Simulation summary

cadmium chloride CdCl₂, 2D form by HSEsol -> calculated largest spacing between adjacent energy levels near the Fermi level 5.190 eV, calculated energy separation between the highest filled and lowest empty states 5.190 eV
spinel CdIn₂O₄, V_{Cd}× center, 28-atom cell, from the pure elements by DFT-r2SCAN -> ΔE_f 6.2 eV
C1 Hf2 N5 Zr4 (space group No. 12) by DFT (LDA) -> mean density of states in a window of roughly ±0.4 eV centred on E_F 0.297 states/eV per atom
ordered AuAl₀.₅Ga₁.₅ (space group No. 224) by DFT-PBE -> volume 20 Å³ per atom
(010)-oriented C3 Mo1 Si2 surface (space group No. 44), 19.2 Å film by DFT-PBEsol -> mean density of states in a window of roughly ±0.2 eV centred on E_F 0.408 states/eV per atom
NaCl-type SrO by DFT-PBEsol -> lattice parameter a 5.123 Å [experimental value: a = 5.161 Å (298 K, diffraction)]
cadmium tin sulfide CdSnS₃ (space group No. 148) by SCAN -> calculated largest spacing between adjacent energy levels near the Fermi level 0.796 eV, calculated energy separation between the highest filled and lowest empty states 0.796 eV
vanadium hafnium sulfide VHfS₄ (space group No. 10), 2D form, 1 layer by DFT (LDA) (remark: doubtful) -> work function 5.8 eV
ordered ZrSe₁.₅Te₀.₅ (space group No. 8), 2D form, 2 layers by PBE+D3(BJ) (remark: doubtful) -> mean density of states in a window of roughly ±0.2 eV centred on E_F 0.140 states/eV per atom
(112̄0)-oriented ferroelectric LiNbO₃ surface, 10.4 Å film by DFT (LDA) -> E_vac − E_CBM 3.9 eV [experimental value: LiNbO3 (R3c): electron affinity 1.5 eV]
(100)-oriented H1 In1 O2 surface (space group No. 31), 4.9 Å film by HSE06@PBE -> E_vac − E_CBM 4.4 eV
ZrTa5C6 (space group P-3m1), N substituting for C (site 1 of 3), 1 in 24 by DFT-r2SCAN -> lattice parameter a 3.179 Å, c lattice constant 15.60 Å, average distance from the dopant site to its 6 nearest neighbors 2.284 Å, relative change in volume per atom -0.135 %
(0001)-oriented trigonal Te surface (space group No. 154), 7.9 Å film by DFT-PBEsol -> specific surface energy 0.7 J/m2
In3Ga2P3As2 (space group Imm2), (010) surface, 8.1 Å film by DFT-r2SCAN -> VBM depth below vacuum 5.2 eV
(100)-oriented Ge1 Si1 W1 surface (space group No. 107), 8.1 Å film by DFT (LDA) -> work function 5.1 eV
monoclinic GaTe (space group C2/m) by DFT-r2SCAN -> calculated largest spacing between adjacent energy levels near the Fermi level 1.079 eV, calculated energy separation between the highest filled and lowest empty states 1.079 eV [experimental value: band gap 1.8 eV (layered, 0 K)]